Simulation summary

DFT-PBEsol gives GaAl2B2Sb5 [R3m] (uniaxial strain ∥ [0001]: -1%) an average volume per atom of 24.2 A^3/atom. DFT-PBEsol gives SrMgPdGe2 [I-4m2] an elastic stiffness coefficient c33 of 139.3 GPa, an elastic stiffness coefficient c44 of 49.86 GPa, a direction-averaged Drude plasma frequency of 4.293 eV, a Drude ħω_p (ab-plane component) of 4.379 eV, a c-axis Drude plasma frequency of 4.115 eV and an orientationally averaged ρλ figure of merit of 18.49 10⁻¹⁶ Ω m². PET-MAD-S 1.6 (machine-learned potential) gives cadmium mercury zinc telluride (CdHgZnTe3) [P3m1] (remark: without LO-TO splitting) a highest Γ-point phonon frequency of 177 cm⁻¹. DFT-PBEsol gives magnesium zinc oxide (Mg2Zn3O5) [I-4m2] an average high-frequency dielectric constant of 4.100, an orientation-averaged phonon thermal conductivity at 300 K of 27.41 W/m·K, a κ_ph(300 K) perpendicular to the c axis of 31.82 W/m·K, an average lattice thermal conductivity of the isotopically pure crystal at 300 K of 29.36 W/m·K and a directionally averaged long-wavelength refractive index of 2.025. MS0 predicts that calcite (calcium carbonate) (8 GPa) has an average volume per atom of 11.5 A^3/atom. As measured, CaCO3 (R-3c) at ambient pressure has a volume of 12.23 Å³/atom (298 K, diffraction). B1WC gives CuAgHgSiTe4 [I-4] (remark: doubtful: it includes the strain energy of another functional's geometry) a mixing enthalpy with respect to I-42m Cu2HgSiTe4 and I-42m Ag2HgSiTe4 of 0.769 meV atom⁻¹. MACE-MPA-0 (machine-learned potential) gives BaMnSnSb [Cmcm] an average volume per atom of 29.1 A^3/atom. revTPSS gives the Sr-Ag-Zn-Ga compound SrAgZnGa [R3m] a calculated band gap of 0.00 eV.